First-principles data

When HBr/MgO(100), clean surface (coverage 0.71 per nm², reacted: split into Br (on Mg) and H (on O), 1 Br-H bond opened) is calculated with HSE06-D3//r²SCAN+rVV10 (remark: not checked against measurements; other products may be lower), the reactive chemisorption energy, gas-phase reference (negative = exothermic) is -1.69 eV.

When the reaction HBr(g) → Br(surface) + 1/2 H2(g) on initially bare Al(111), after adsorbing 7.3 Br per nm² (0.83 nm² cell) is calculated with rev-vdW-DF2//r²SCAN+rVV10 (remark: r2SCAN+rVV10 missed its lab check; a rebuilt layer, which a real surface needn't reach), the average ΔE of reaction over the coverage range from zero to the present coverage is -1.33 eV.

We ran PBEsol + Boltzmann transport with a constant relaxation time on Cu2Mo3Se4 (P-1) (r2SCAN structure, axes a < b < c) (remark: the same calculation in r2SCAN missed its lab check on Hall coefficients for a constant mean free path; the mean Hall coefficient's sign depends on the scattering that is assumed; so anisotropic that a polycrystal's value can lie far from the mean) and found that its ordinary RH at 295 K (low-field limit, directional average, negative if electron-like) is -10.5 ×10⁻¹⁰ m³/C.

We ran PBEsol + Boltzmann transport with a constant mean free path on RhZn13 (C2/m, #12) (r2SCAN structure, axes c < b < a) (remark: not checked against measurements) and found that its three-axis average of the transverse orbital MR at a field-mean free path product of 100 T nm is 2.9 %, its three-axis average of the transverse orbital MR at a field-mean free path product of 1000 T nm is 53 %, its three-axis-averaged longitudinal orbital magnetoresistance at Bλ = 100 T·nm is 1.3 % and its three-axis-averaged longitudinal orbital magnetoresistance at Bλ = 1000 T·nm is 25 %.

We ran harmonic transition-state theory on r²SCAN+rVV10//rev-vdW-DF2 on decomposition of surface-bound SiCl2OH to SiClOH* and Cl* on Ru/Si-terminated CsCl-type RuSi (110) (remark: the same calculation in rev-vdW-DF2 missed its lab check on barriers) and found that its log10 k_fwd (s⁻¹) at 200 °C is 5.7, its log10 k_fwd (s⁻¹) at 300 °C is 7.0, its log10 k_fwd (s⁻¹) at 400 °C is 8.0 and its log10 kb (s⁻¹ per site, unit coverages) at 300 °C is 10.6.

We ran r²SCAN+rVV10 on r²SCAN geometries on interstitially incorporated Ru in H-containing amorphous SiBCN (8% H) (Fermi level at mid-gap) (remark: not checked against measurements; the glass is a bond-switching model; the guest binds to a flaw of the glass in some cells) and found that its most stable charge state is 0.00 e.

When the reaction NbCp(CO)2* → NbCp(CO)* + CO* on Si-terminated NbSi2(10-12) is calculated with RPBE//rev-vdW-DF2 (remark: this method puts whole depositions too far uphill; the surface itself rearranges), the energy of reaction with all species adsorbed separately is -0.46 eV.

We ran rev-vdW-DF2 on PH3 adsorbate on a clean CoSi2(111) substrate ending in a Si/Co/Si trilayer (coverage 0.91 per nm², intact) and found that its closest bonding distance of adsorbate P to surface Co is 2.17 Å.

We ran PBEsol on HSE06 geometries on the Cu–vacancy complex (Cu_Zn–V_Zn) in wurtzite zinc monoxide (charge 0, spin 3/2, about C1 symmetry, nucleus: Zn with 4 O at 1.94 to 2.01 Å, 4.57 Å from the atom with the most spin) (remark: another electronic state than HSE06's; sensitive to the k-mesh) and found that its quadrupole coupling constant of ⁶⁷Zn is 10.9 MHz and its integrated spin magnetization in the atom's Voronoi volume is 0.010 electrons.

We ran LAK on r²SCAN geometries on an O atom (bonded to 2 Ga and 1 Zn; to 3 Ga and 1 Zn without the defect; 2.08 Å from the defect) at an O vacancy (charge 0; the missing O was bonded to 2 Ga and 1 Zn; nearest metals Ga at 1.3 Å, Ga at 1.7 Å, Zn at 2.3 Å, Ga at 3.1 Å and Zn at 3.1 Å) in In-Ga-Zn oxide (amorphous, 1:3:6 metal atomic ratio) (remark: such values missed their lab check; a learned potential made the glass; the sign means little, as η is near 1) and found that its ¹⁷O NMR quadrupolar coupling parameter C_Q is 2.67 MHz.

We ran r2SCAN on PtAl2 (platinum dialuminide) (Fm-3m, #225) (fluorite-type structure) and found that its unit cell dimension a is 5.899 Å. In experiments on it, a = 5.927 Å (polycrystal, Guinier powder XRD).

We ran transition-state theory on rev-vdW-DF2//r²SCAN+rVV10 on RuO4 adsorbed on OH-terminated amorphous Ta2O5 (4.7 OH nm⁻²) (1.27 nm² cell) (remark: not checked against measurements; one patch of a glass that a learned potential made; the slab has a lower form) and found that its Arrhenius activation energy of molecular desorption at 250 °C is 0.41 eV, its log10 of the molecular desorption rate constant in s⁻¹ at 150 °C is 10.7, its log10 of the molecular desorption rate constant in s⁻¹ at 250 °C is 11.7, its log10 of the molecular desorption rate constant in s⁻¹ at 350 °C is 12.3 and its log10 of the molecular desorption rate constant in s⁻¹ at 450 °C is 12.8.

When the ligand transfer F* + TiCl4 → Cl* + TiFCl3, which hands Cl to a top Al atom (originally bonded to 4 F and 2 O) on AlOF in amorphous form (1.39 nm² cell) is calculated with ωB97M-V//r²SCAN+rVV10 (remark: r2SCAN+rVV10 missed its lab check on barriers; a higher saddle may lie on the way; a lower path may exist; one site of one small amorphous model; the barrier may be largely the molecule's release from another site; the product has a lower form; the starting site has a lower form), the Ea,overall (largest rise from any state to a later one, incl. desorption) is 2.62 eV.

We ran LAK on r²SCAN geometries on an In atom (bonded to 5 O at 2.04 to 2.24 Å) in In-Ga-Zn oxide (amorphous, 2:2:1 metal atomic ratio) (defect-free, quenched sample 3) (remark: such values missed their lab check, which had only other elements; a learned potential made the glass) and found that its ¹¹⁵In quadrupolar coupling constant C_Q is 192 MHz.

When interstitial O near the a-Al2O3/a-InGaZnO4 interface (0.8 Å into the amorphous InGaZnO4 from interface 1, bonded to 1 O at charge +2, bonded to 1 Al + 1 Ga + 1 Zn at charge -2, Fermi level at the VBM of amorphous InGaZnO4, against O2 molecules) is calculated with HSE06 (remark: one site in one model; includes a wider rearrangement of the stack; the defect moves or rebonds away from this site; not converged with the cell's size; not checked against measurements), the ΔEf, charge state -1 is 2.94 eV and the ΔEf, charge state -2 is 3.64 eV.

When the gas-phase reaction IrCl4 → IrCl3 + Cl is calculated with r²SCAN-D4//PBE0-D3(BJ) (remark: not checked against measurements; a ground state's spin is unsure), the bond-breaking enthalpy at 298 K is 264.2 kJ/mol.